Computed values

* NbRb3Te2Se2 (Pnma, orthorhombic), (101) facet: r2SCAN+rVV10 surface energy per unit area 0.27 J/m^2
* calcium ferrite-type strontium indate, Mo on the In site: the study of a defect (r2SCAN, against HSE06's band edges) ΔHf of the defect at EF = E_VBM + Eg/2 in its most favorable growth limit -1.17 eV
* As2Se2S (C2/m, monoclinic), Al interstitial: r2SCAN+rVV10, against HSE06's band edges deepest defect level measured from the nearest band edge 0.53 eV
* calcium scandium rhodium germanide CaSc2Rh4Ge3 (P-4m2, tetragonal), (112) facet: r²SCAN surface energy per unit area 0.55 J/m^2
* MnSr2TeO6 (P2_1/c, monoclinic): HSE06 computed minimum direct band gap 2.32 eV
* thallium tantalum telluride Tl3TaTe4 (I-43m, cubic): r2SCAN+rVV10 formation energy -0.36 eV atom⁻¹
* tantalum tungsten selenide TaW7Se16 (P-6m2, hexagonal): r2SCAN+rVV10 formation energy -0.65 eV atom⁻¹
* lanthanum zinc oxide La2ZnO4 (Pnma, orthorhombic): r2SCANh formation energy -3.09 eV atom⁻¹
* CuGe12Si16P3 (P1, triclinic), Zn interstitial: r²SCAN (remark: with the framework broken) single-atom zinc binding energy in the host -0.82 eV
* IrAl31Bi16Sb16 (C2), (101) surface: r2SCAN+rVV10 surface energy per unit area 0.65 J/m^2
* La2NiTiO6 (P21/c): r2SCAN+U D_calc 6.55 g/cm³, energy relative to the most stable decomposition products -28 meV atom⁻¹
* ScCuTeS (P3m1, trigonal): HSE06 computed minimum direct band gap 1.58 eV
* tantalum iron germanide TaFeGe (Pnma, orthorhombic), (210) facet, spin-unpolarized: PBEsol surface energy per unit area 2.32 J/m^2
* orthorhombic perovskite samarium scandate, (001) facet: r²SCAN surface energy per unit area 1.52 J/m^2
* manganese cobalt boride Mn2Co21B6 (Fm-3m, cubic), (111) facet: r²SCAN H2O adsorption energy (r2SCAN) -0.60 eV, NH3 adsorption energy (r2SCAN) -1.06 eV, E_ads(H2O) − E_ads(NH3) (r2SCAN) 0.46 eV
* GaSbTe2 (R-3m, rhombohedral): r2SCAN+rVV10 (remark: 29% if the elements aren't told apart) fraction of the Wulff shape covered by the predominant {hkl} family 23 %
* calcium palladium antimonide Ca2Pd2Sb (Fdd2, orthorhombic), (100) facet: r²SCAN WF 3.27 eV
* chromium titanium sulfide CrTi3S8 (R-3m, rhombohedral): r2SCAN+rVV10 (remark: the magnetic order is undecided) magnetic moment per atom 0.00 Bohr magnetons per atom
* Ca3PdBi2 (Pnma): r²SCAN formation energy -0.98 eV atom⁻¹
* cesium iridium oxide Cs4IrO4 (C2/m, monoclinic): HSE06 computed bandgap 2.29 eV
* CaMg11Al intermetallic (C2/m, monoclinic): revTPSS cell volume per atom 23.5 Å^3/atom
* LaI2F (P6_3/mmc, hexagonal): r2SCAN+rVV10 formation energy -2.73 eV atom⁻¹
* Ge2Sb2Se5 (P-3m1): r2SCAN+rVV10 surface selenium vacancy formation energy 1.60 eV
* gallium(III) sulfide (R-3m, rhombohedral): HSE06+D3 computed bandgap 0.86 eV; vs observed: Ga2S3 (monoclinic, Cc): band gap 3.05 eV (single crystal, 300 K, thermoreflectance)
* barium gallium titanium oxide Ba2Ga2Ti4O13 (C2/m, monoclinic), (20-1) facet: r2SCAN+U E_ads(H2O) on a metal or metalloid ion -1.19 eV, E_ads(NH3) on a metal or metalloid ion -1.41 eV, H2O adsorption energy minus NH3 adsorption energy on a metal/metalloid cation 0.22 eV
* RuIn2 intermetallic (Fm-3m, cubic): r²SCAN cell volume per atom 21.1 Å^3/atom
* calcium magnesium arsenide CaMg2As2 (P-3m1, trigonal), (20-21) facet: r2SCAN+rVV10 surface energy per unit area 0.92 J/m^2
* Al2AsP (P-4m2, tetragonal), (100) facet: r2SCAN+rVV10 surface energy per unit area 1.07 J/m^2
* BaSe2S (P-42_1m, tetragonal): r²SCAN magnetic moment per atom 0.00 Bohr magnetons per atom
* Ir2BeGa intermetallic (Fm-3m, cubic), O interstitial: r²SCAN single-atom oxygen binding energy in the host -1.36 eV, effective volume of one added oxygen atom 9.6 Å^3, net spin moment change of the simulation cell after inserting one oxygen atom 0.00 μB
* Fe3Ni intermetallic (Cmmm, orthorhombic): r²SCAN max. atomic moment 2.86 μB, spontaneous magnetization 2.24 T, abs((N_↑ − N_↓)/(N_↑ + N_↓)) at EF 63 %, magnetic energy difference ΔE = E_other − EFM (lowest-energy other order) 42 meV per magnetic atom
* lead sulfide PbS3 (P2_1/m, monoclinic), H interstitial: r2SCAN+rVV10, against HSE06's band edges deepest defect level measured from the nearest band edge 0.24 eV, donor CTL below the CB minimum 0.24 eV, acceptor CTL w.r.t. VBM 0.42 eV, ΔE_form(H_i, q = +1) at the VBM 0.57 eV